Within GGA-PBEsol, GaN (space group P63/mmc) is found to have an average volume per atom of 9.6 Å3/atom. In experiments on GaN (P63mc), the volume is 11.52 Å³/atom (diffraction).
SnSi2O6 (space group C222) was studied in DFT-LDA, where its average volume per atom equals 15.9 Å3/atom.
Sc2NbVAl4Sb4 (space group C222) was studied in WC, where its N(E) within ~0.4 eV of E_F equals 0.543 states/eV per atom.
Within GGA-PBEsol, ordered Cd0.5Mg0.5S0.5Te0.5 (space group P3m1) is found to have an average volume per atom of 28.4 Å3/atom.
Mg10TlAs (space group Amm2) was studied in GGA-PBE, where its N(E) within ~0.4 eV of E_F equals 0.389 states/eV per atom.
wurtzite CdTe was studied in GW (G₀W₀@PBE), where its theoretical direct band gap equals 1.443 eV. In experiments on CdTe (P63mc), the band gap is 1.47 eV (film, UV-Vis absorption).
4H-GeC (space group P63mc) (started as P63mc) was studied in GFN1-xTB (tight binding), where its average volume per atom equals 12.4 Å3/atom.
SnCdS2 (space group P4/mmm) was studied in r²SCAN, where its N(E) within ~0.2 eV of E_F equals 0.157 states/eV per atom.
Within GFN1-xTB (tight binding), GaAl2PAs2 (space group P3m1) ((0001) plane strained biaxially by +2.25%, remaining dimensions unchanged) is found to have an E_strained − E_unstrained of 10.49 meV per atom and an average in-plane stress (tensile positive) of 3.096 GPa.
ZnGa2S4 (space group P-42m) was studied in PBE+D3(BJ), where its average volume per atom equals 20.4 Å3/atom.
Within r2SCAN+rVV10, FeCoB2 (space group P21/m) is found to have an average volume per atom of 7.8 Å3/atom.
MgFe3Si2O8 (space group C2/m) was studied in PBE+U, where its a equals 10.44 Å, its lattice constant b equals 6.067 Å, its c equals 4.976 Å and its β (conventional cell) equals 90.10 degrees.
ordered TlGeCl1.5Br1.5 (space group P-4m2) was studied in PET-OMAD-S (machine-learned potential), where its enthalpy of formation equals -0.81 eV/atom.
HfSi2N4 (space group Pm) (uniaxial strain ∥ [010]: -3%) was studied in GFN1-xTB (tight binding), where its theoretical direct band gap equals 1.672 eV.
Within GGA-PBEsol, B2Al3P4As (space group R3m) (remark: doubtful: the gap is so narrow that the bands may be inverted) is found to have a hole effective mass (harmonic mean over directions) of 0.352 m₀.
Ga2Se3 (space group P6122) (at 3 GPa) was studied in GGA-PBEsol, where its a equals 6.549 Å, its c equals 18.42 Å, its ρ equals 5.479 g/cm3, its average nearest-neighbor distance ⟨d_NN⟩ equals 2.368 Å, its distance from selenium to the closest atom in its first coordination shell equals 2.343 Å and its longest Se bond length in the first coordination shell equals 2.474 Å.
Within GGA-PBE, antifluorite K2Te (under +5.4% shear between [001] and [110]) is found to have an E_strained − E_unstrained of 2.754 meV per atom and a shearing stress of 0.350 GPa.
Al3P2As (space group P3m1) was studied in PBE0, where its theoretical direct band gap equals 4.092 eV.
Within PBEsol0, ordered Cd0.25Hg0.25Zn0.5S (space group P3m1) (+2.4% equibiaxial strain in (0001)) is found to have a theoretical direct band gap of 2.168 eV.
Within GFN1-xTB (tight binding), In2Ga2P3As (space group R3m) is found to have an average volume per atom of 24.4 Å3/atom.
Within MACE-MPA-0 (machine-learned potential), K2HgSnBr6 (space group P4/mmm) is found to have a softest optical mode frequency at q = 0 (negative if unstable) of -44.16 cm-1.
ordered Mg0.25Cd0.5Zn0.25S (space group P3m1) (-3.6% strain along [11-20], no Poisson relaxation) was studied in HSE06@PBE, where its theoretical direct band gap equals 2.620 eV.
Ge2ZrTiO6 (space group R3m) was studied in SevenNet-0 (machine-learned potential), where its softest optical mode frequency at q = 0 (negative if unstable) equals 73.93 cm-1.
Within r²SCAN, β-LiAl (space group Fd-3m) (+1% equibiaxial strain in (111)) is found to have an average volume per atom of 16.3 Å3/atom.
WSeO6 (space group P4mm) was studied in GGA-PBEsol, where its enthalpy of formation equals -1.15 eV/atom.
Within PET-OMat-S (machine-learned potential), ordered Ga1.5Al0.5O3 (space group R3) (+4.5% equibiaxial strain in (0001)) is found to have an average volume per atom of 10.4 Å3/atom.
Within GGA-PBEsol, Cd3F2Br2Cl2 (space group Fmmm) (uniaxial strain ∥ [010]: +2%) is found to have an average volume per atom of 28.4 Å3/atom.
Within DFT-LDA, HS (space group F-43m) is found to have an average volume per atom of 10.0 Å3/atom.
ordered Ta0.5Nb0.5P (space group Pmm2) (-1% equibiaxial strain in (001)) was studied in GGA-PBE (remark: doubtful), where its N(E) within ~0.2 eV of E_F equals 0.107 states/eV per atom.
Within GGA-PBE, RuRh (space group P-6m2) is found to have an average volume per atom of 13.9 Å3/atom.
Within GGA-PBE, TiVO4 (space group Pnc2) (-1.2% equibiaxial strain in (100)) is found to have a N(E) within ~0.4 eV of E_F of 0.406 states/eV per atom, a spin polarization near the Fermi level of 97.42 % and a maximum local spin moment of 1.084 Bohr magnetons.
Within LDA (VWN)+SOC, AgLiCl2 (space group R-3m) is found to have a theoretical VBM–CBM gap of 2.32 eV.